AuCu5In2 (#139)
functional: MACE-MPA-0 (machine-learned potential)
remark: without LO-TO splitting
highest optical phonon frequency at Γ: 202 cm^-1

Ag2CdSnSe4 (#121)
functional: SevenNet-l3i5 (machine-learned potential)
remark: without LO-TO splitting
highest optical phonon frequency at Γ: 208 cm^-1

MgLa2 (#63), -0.5% biaxial strain parallel to (001)
functional: DFT (r2SCAN)
remark: without LO-TO splitting
highest optical phonon frequency at Γ: 199 cm^-1

PNO2F6 (#65), pressure: 1.5 GPa
functional: SevenNet-0+D3(BJ) (machine-learned potential)
remark: without LO-TO splitting
highest optical phonon frequency at Γ: 2459 cm^-1

magnesium metastannate (MgSnO3) (#63)
functional: DFT (PBEsol)
remark: without LO-TO splitting
highest optical phonon frequency at Γ: 660 cm^-1

Ti2TaMo3 (#65), uniaxial strain ∥ [100]: +2%
functional: EAM (force field)
remark: without LO-TO splitting
highest optical phonon frequency at Γ: 270 cm^-1

B20 PtAl (#198), uniaxial strain ∥ [111]: +3.6%
functional: DFT (PBEsol)
remark: without LO-TO splitting
highest optical phonon frequency at Γ: 342 cm^-1

FePt2 (#71)
functional: EAM (force field)
remark: doubtful: it relaxed to a cell whose proportions differ from the given one's by over 8%; without LO-TO splitting
highest optical phonon frequency at Γ: 207 cm^-1

copper selenophosphate (Cu3PSe4) (#215), -1% biaxial strain parallel to (001)
functional: DFT (PBEsol)
remark: without LO-TO splitting
highest optical phonon frequency at Γ: 312 cm^-1

Al2BPAs2 (P3m1), at 12 GPa
functional: DFT (PBEsol)
remark: without LO-TO splitting
highest optical phonon frequency at Γ: 683 cm^-1

ordered AuGaTe1.5Se0.5 (#5)
functional: N12
remark: without LO-TO splitting
highest optical phonon frequency at Γ: 211 cm^-1

infinite-layer CaCuO2
functional: DFT (r2SCAN)
remark: without LO-TO splitting
highest optical phonon frequency at Γ: 600 cm^-1
observed: CaCuO2 (infinite-layer, P4/mmm): highest zone-centre phonon = 573 cm⁻¹ (film, 300 K, infrared reflectivity)

ScAgZnAl (#216), +1% biaxial strain parallel to (001)
functional: DFT (PBEsol)
remark: without LO-TO splitting
highest optical phonon frequency at Γ: 247 cm^-1

Nb3IrNi2 (P4/mmm), on the lattice of Nb3IrPt2
functional: DFT (r2SCAN)
remark: without LO-TO splitting
highest optical phonon frequency at Γ: 177 cm^-1

KInSTe (#9)
functional: MACE-MPA-0 (machine-learned potential)
remark: without LO-TO splitting
highest optical phonon frequency at Γ: 306 cm^-1

BaCuIn3 (#221)
functional: SevenNet-0 (machine-learned potential)
remark: without LO-TO splitting
highest optical phonon frequency at Γ: 153 cm^-1

ordered Pb2Ge1.5Si1.5 (#44)
functional: MACE-MPA-0 (machine-learned potential)
remark: without LO-TO splitting
highest optical phonon frequency at Γ: 378 cm^-1

Mo3S4SeTe (#8)
functional: GFN1-xTB (tight binding)
remark: doubtful: it relaxed to a cell whose proportions differ from the given one's by over 8%; without LO-TO splitting
highest optical phonon frequency at Γ: 378 cm^-1

NaAuICl (#160)
functional: SevenNet-0 (machine-learned potential)
remark: without LO-TO splitting
highest optical phonon frequency at Γ: 303 cm^-1

Zr5Ru3 (#123), using the Ti5Ru3 cell parameters
functional: MACE-MPA-0 (machine-learned potential)
remark: without LO-TO splitting
highest optical phonon frequency at Γ: 300 cm^-1

Cd4Mg2STe5 (#156)
functional: DFT (r2SCAN)
remark: without LO-TO splitting
highest optical phonon frequency at Γ: 298 cm^-1

AlGa3N3P (#8)
functional: DFT (r2SCAN)
remark: without LO-TO splitting
highest optical phonon frequency at Γ: 606 cm^-1

ScRuNiIn (F-43m)
functional: DFT (PBEsol)
remark: without LO-TO splitting
highest optical phonon frequency at Γ: 238 cm^-1

LaYPtRh (#38)
functional: PET-MAD-S 1.6 (machine-learned potential)
remark: without LO-TO splitting
highest optical phonon frequency at Γ: 148 cm^-1

Cu2GaBS4 (I-4), +3% uniaxial strain along [100]
functional: LC-ωPBE
remark: without LO-TO splitting
highest optical phonon frequency at Γ: 702 cm^-1

VPbO2 (R-3m), +3% uniaxial strain along [1-100]
functional: CHGNet 0.3.0 (machine-learned potential)
remark: without LO-TO splitting
highest optical phonon frequency at Γ: 495 cm^-1

V2CAl (#166)
functional: DFT (PBEsol)
remark: without LO-TO splitting
highest optical phonon frequency at Γ: 737 cm^-1

ordered TiPtPdIn0.5Al0.5 (#115)
functional: MACE-MPA-0 (machine-learned potential)
remark: doubtful: it relaxed to a cell whose proportions differ from the given one's by over 8%; without LO-TO splitting
highest optical phonon frequency at Γ: 281 cm^-1

TaAlCo4 (#216), using the TaNiCo4 cell parameters
functional: DFT (r2SCAN)
remark: without LO-TO splitting
highest optical phonon frequency at Γ: 401 cm^-1

MgLa2Ag (Fm-3m)
functional: hybrid DFT (HSE06)
remark: without LO-TO splitting
highest optical phonon frequency at Γ: 197 cm^-1

ordered Sc0.5Al0.5N (#10)
functional: DFT (r2SCAN)
remark: without LO-TO splitting
highest optical phonon frequency at Γ: 775 cm^-1

TiPtAl (#194)
functional: SevenNet-0 (machine-learned potential)
remark: without LO-TO splitting
highest optical phonon frequency at Γ: 285 cm^-1